DFT results

Q: What does PET-OMAD-S (machine-learned potential) give for ordered Zr<sub>0.5</sub>Ti<sub>0.5</sub>N (No. 123) (at 1.5 GPa) (remark: without LO-TO splitting)?
A: The ω<sub>max</sub>(Γ) is 584 1/cm.

Q: What does PBE give for wurtzite InSb (P63mc)?
A: The frequency of the lowest Γ-point optical mode (negative values denote imaginary frequencies) is 25.55 1/cm.

Q: What does PBE give for cubic perovskite KMgF<sub>3</sub> (No. 221) (+1.2% biaxial strain parallel to (001))?
A: The cell volume per atom is 13.5 Å3/atom.
Experiment gives unstrained KMgF3 (Pm-3m) a volume of 12.70 Å³/atom (diffraction).

Task: estimate the PBEsol result for W<sub>3</sub>Mo<sub>3</sub>Co<sub>7</sub> (No. 160) (+3% [0001] uniaxial strain).
Answer: near-Fermi-level density of states (DOS, window half-width ≈ 0.4 eV) 1.188 states/eV per atom, spin polarization around the Fermi energy -4.66 %, maximum atom-resolved spin moment 0.875 μ_B, strain energy 15.94 meV per atom and uniaxial stress σ (positive in tension) 13.39 GPa